Computed values

Compound	Space group	System	Functional	Remark	Result	expt.
Ag2CoSnS4	I-42m	+1.6% biaxial strain in the (100) plane	DFT-r2SCAN	-	calculated bandgap energy 0.42 eV	-
SnGeS3	R-3, rhombohedral	-	DFT (LDA)	doubtful: the gap is so narrow that the bands may be crossed or inverted	calculated min. direct gap 0.388 eV	SnGeS3 (P21/c): band gap = 2.23 eV
BaMoRuAs2	I-4m2	-	DFT-PBEsol	-	E_f -0.53 eV atom⁻¹	-
ordered Si0.1Ge0.9	I-4m2, tetragonal	-	GFN1-xTB (tight binding)	without LO-TO splitting	highest Γ-point phonon frequency 313 cm^-1	-